crystal  space group  case  measured  functional  remark  result
HfZrSi4  F222  -  -  PET-OMat-S (machine-learned potential)  -  frequency of the lowest Γ-point optical mode (negative values denote imaginary frequencies) 128.7 cm⁻¹
CdPSe3  -  freestanding sheet, strained +2% along both in-plane axes  -  DFT (LDA)  -  conduction band minimum below the vacuum level 4.78 eV
Mg4SeTe3  Pmm2  -  -  DFT (PBEsol)  -  volume per atom 31.4 Å³ per atom
tetragonal perovskite barium lead oxide  -  -  BaPbO3 (C2/m): volume 15.47 Å³/atom (diffraction)  MACE-MPA-0 (machine-learned potential)  -  volume per atom 16.4 Å³ per atom
MnFe3  P4/mmm  +1% isotropic strain within the (110) plane  -  RPBE  -  DOS near E_F (about ±0.2 eV) 1.116 states/eV per atom; average Fermi velocity 2.644 10⁵ m/s; spin polarization near the Fermi level 50.51 %; largest atomic spin magnetic moment 2.209 μB; E_strained − E_unstrained 1.252 meV/atom; average in-plane normal stress (+ tensile, − compressive) 2.128 GPa
Li2Cr3TeO8  R-3m  -  -  DFT (PBEsol)  -  ΔE_f -1.85 eV atom⁻¹
Ni2AgTe4  Fd-3m  -  -  DFT (PBE)  -  computed E_gap 0.00 eV
W3Mo5N8  Pmm2  Pmm2-ordered, unlike-pair fraction 56%  -  AM05  doubtful: it includes the strain energy of another functional's geometry  ΔE_f -0.64 eV atom⁻¹
MoS2  -  sheet, +1% uniaxial strain along a shortest lattice vector, other dimensions held  -  MACE-MPA-0 (machine-learned potential)  without LO-TO splitting  ω_max(Γ) 444 cm⁻¹
Mg2ZnO3  P-6m2  +1% biaxial strain in the (0001) plane, other dimensions held  -  mBJ  -  conduction-band effective mass 0.44 m_e
LiAgF2  R-3m  -  -  SevenNet-0 (machine-learned potential)  -  incompressibility 46 GPa
3R-tungsten(IV) sulfide  -  -4.5% isotropic strain within the (0001) plane  unstrained WS2 (R3m): volume 17.74 Å³/atom (diffraction)  PET-OMAD-S+D3(BJ) (machine-learned potential)  -  volume per atom 15.3 Å³ per atom
CoNi2Cu  Cmmm  -  -  EAM (force field)  -  arithmetic mean of the Voigt and Reuss shear moduli 75.64 GPa; isotropic Young's modulus in the Voigt–Reuss–Hill (VRH) scheme 197.3 GPa; VRH Poisson's ratio 0.304; speed of sound (longitudinal, polycrystalline) 5.493 km s⁻¹; transverse sound velocity v_t of the polycrystalline aggregate 2.913 km s⁻¹; elastic-constant Debye temperature T_D 433.6 K
CoPt2NiSi4  Pm  +1.5% biaxial strain in the (001) plane  -  DFT (r2SCAN)  -  volume per atom 13.5 Å³ per atom
aluminium nitride  -  -0.75% isotropic strain within the (0001) plane  unstrained AlN (P63mc): electronic permittivity 4.6; unstrained AlN (wurtzite, P63mc): refractive index 2.2 (300 K)  DFT (r2SCAN)  -  frequency of the lowest Γ-point optical mode (negative values denote imaginary frequencies) 246.8 cm⁻¹; orientationally averaged electronic relative permittivity ε_r,∞ 4.186; mean long-wavelength refractive index 2.046; n_e − n_o 0.051
SnMgO2  P4/nmm  -  -  rev-vdW-DF2  -  ρ 4.173 g/cm^3; average distance from each atom to its closest neighbor 2.125 Å; unit-cell parameter a 3.941 Å; length of lattice vector c 8.968 Å; average distance from the Mg site to its 4 nearest neighbors 1.976 Å
Ca4Al2Mn2O11  P4/mmm  -  -  DFT (PBE)  not the ground state  DOS near E_F (about ±0.4 eV) 0.058 states/eV per atom; spin polarization near the Fermi level 69.72 %; largest atomic spin magnetic moment 2.259 μB
TaPO  P2_1/c  -  -  MACE-MPA-0 (machine-learned potential)  doubtful: it relaxed to a cell whose proportions differ from the given one's by over 8%; without LO-TO splitting  ω_max(Γ) 420 cm⁻¹
SrCo2Al9  P6/mmm  -  -  DFT (PBE)  -  ΔE_f -0.41 eV atom⁻¹
CsCl-type AgZn  -  -  volume 15.72 Å³/atom (diffraction)  MS2  -  volume per atom 15.2 Å³ per atom
CdZnSe2  P-4m2  -  -  DFT (PBEsol)  -  volume per atom 25.2 Å³ per atom
Mg2Cd4ZnS7  R-3m  (0001) biaxial strain, ε_∥ = +2%, ε_⊥ = 0  -  DFT (PBE)  -  E_strained − E_unstrained 7.998 meV/atom; average in-plane normal stress (+ tensile, − compressive) 3.170 GPa
MgZnO2  P-3m1  under uniaxial strain of +2.4% in the [11-20] direction  -  DFT (r2SCAN)  without LO-TO splitting  ω_max(Γ) 658 cm⁻¹
ThNi2Ge2  I4/mmm  -0.75% biaxial strain in the (001) plane  -  DFT (r2SCAN)  without LO-TO splitting  ω_max(Γ) 254 cm⁻¹